Q: What does r²SCAN+rVV10 give for Cs₃Te₂S [No. 157]?
A: The calculated direct gap Eg^dir is 1.17 eV.

Q: What does r²SCAN give for La₄Zn₂N [No. 227] (remark: the magnetic order is undecided)?
A: The maximum local magnetic moment is 0.08 Bohr magnetons, the saturation magnetization is 0.05 T and the unsigned degree of spin polarisation at EF is 19 %.

Q: What does r²SCAN give for a (110)-oriented surface of Pd₃Al₂ [No. 139]?
A: The surface formation energy is 1.44 J m-2.

Measurements on TaSbO4 (Pnna) find a volume of 13.37 Å³/atom (diffraction).
Task: estimate the r²SCAN result for TaSbO4 [P-1].
Answer: average volume per atom 13.8 Å^3/atom